PET-MAD-S 1.6 (machine-learned potential) gives Sc6Bi2SbTe3 (C2/m) an atomic volume of 26.1 Å³ per atom.

MACE-MPA-0 (machine-learned potential) predicts that Co4Ni3Cu (P2/m) has an atomic volume of 11.1 Å³ per atom.

HSE gives gurimite (Ba3V2O8) an atomic volume of 15.9 Å³ per atom. Experimentally, Ba3V2O8 (R-3m) has a volume of 15.70 Å³/atom (diffraction).

GGA-PBEsol gives Hf4Co2Cu (R-3m) (-2.4% uniaxial strain along [0001]) an atomic volume of 16.9 Å³ per atom.

r²SCAN gives SrNiS3 (P63/mmc) an atomic volume of 20.3 Å³ per atom.

GGA-PBEsol predicts that Cu3Pb (Pmmn) has an atomic volume of 15.3 Å³ per atom.

PET-MAD-S 1.6 (machine-learned potential) gives ordered GaTe0.5Se0.5 (Ima2) an atomic volume of 26.7 Å³ per atom.

GGA-PBEsol gives Zr4O2SbS (P-6m2) an atomic volume of 15.7 Å³ per atom.

r²SCAN gives Al7Sb5As2 (R3m) (+1% biaxial strain in the (0001) plane) an atomic volume of 28.0 Å³ per atom.

SCAN gives BeSe2 (Pnnm) (4 GPa) an atomic volume of 16.9 Å³ per atom.

SG4 gives TiSi (Cmmm) (+0.5% [001] uniaxial strain) an atomic volume of 14.1 Å³ per atom.

LDA+U predicts that TlUF6 (R-3) has an atomic volume of 15.5 Å³ per atom.